Within DD-r²SCANH, K1 Rb1 Sn1 Zn1 (No. 11) (biaxial ε_∥ = +1.2%, (001) plane) is found to have a calculated energy gap of 0.94 eV. Within HSE, D022 VAl3 (biaxial ε_∥ = +1%, (110) plane) is found to have a calculated energy gap of 0.00 eV. Within OFR2, B2 V1 (No. 194) is found to have a calculated energy gap of 0.00 eV. Measurements on B2 V1 (P6/mmm) find a band gap of 0 eV (a metal, no gap). Hg1 Sn1 Yb1 (No. 186) (biaxial ε_∥ = +2%, (0001) plane) was studied in HSE03, where its calculated energy gap equals 0.00 eV. C1 Ge1 Si2 (No. 156) (biaxial ε_∥ = +0.8%, (0001) plane) was studied in r²SCAN, where its calculated energy gap equals 0.00 eV. Within r²SCAN+D3(BJ), S1 Se1 W1 (No. 164) (biaxial ε_∥ = -2.4%, (0001) plane) is found to have a calculated energy gap of 1.05 eV. Experiment gives S1 Se1 W1 (P3m1) an optical gap of 1.9 eV (film, 1 layer, 0 K, photoluminescence). Within HSE, Pb4 S4 Te1 Zn1 (No. 44) is found to have a calculated energy gap of 0.68 eV. Within WC, Al1 B2 N3 (No. 44) is found to have a calculated energy gap of 3.01 eV. stannite-type Cu2CdSiTe4 (under biaxial strain of +1.5% in the (001) plane, other dimensions fixed) was studied in GW (G0W0@PBEsol), where its calculated energy gap equals 0.78 eV. HfZrBi2S2 (Imm2) was studied in r²SCAN+SOC, where its calculated energy gap equals 0.00 eV. NbRh5 (Cmmm) was studied in LDA (VWN), where its calculated energy gap equals 0.00 eV. H5 K1 Na2 Zn1 (No. 71) (biaxial ε_∥ = -1%, (001) plane) was studied in B3PW91, where its calculated energy gap equals 2.32 eV. Within PBEsol+DMFT, Ag1 Al1 Pd1 Pt1 (No. 139) is found to have a calculated energy gap of 0.00 eV. Bi2 O2 Se1 (No. 139) (uniaxial strain ∥ [100]: +1%) was studied in GGA-PBEsol, where its calculated energy gap equals 0.35 eV. Co2 Mg3 Nb3 (No. 189) was studied in PBEsol+DMFT, where its calculated energy gap equals 0.00 eV. MoPtO4 (I41md) (on the lattice of MnPtO4) was studied in HSE (remark: doubtful), where its calculated energy gap equals 0.73 eV.